PBEsol predicts that Hf2Zn [I4/mmm, #139] has a volume of 19 Å³/atom. PET-OMAD-S (machine-learned potential) predicts that Pd3Al [I4/mmm, #139] has a volume of 14 Å³/atom. r2SCAN predicts that Sb2O2Se [I4/mmm] (remark: without LO-TO splitting) has a highest zone-center phonon frequency of 420 cm-1. SevenNet-l3i5 (machine-learned potential) gives Co2NiGe2 [R3m, #160] (-0.8% uniaxial strain along [11-20]) an energy relative to the unstrained cell of 0.162 meV/atom and a uniaxial stress, positive in tension of -0.540 GPa. HSE06 predicts that marcasite-type RuSb2 has a calculated band gap of 0.5 eV. Experiment gives it a band gap of 0.3 eV (powder, 300 K, thermal activation of conductivity). PBEsol predicts that Na2S5 [C2/m, #12] (remark: doubtful: two programs disagree under PBEsol) has a mean electron effective mass of 0.68 m_e. HSE06 predicts that SrGa2O4 [P21/m, #11] (on the lattice of SrIn2O4) has a calculated smallest direct gap of 3.701 eV. PBEsol gives VMoSi2 [Pmm2, #25] a calculated band gap of 0.0 eV.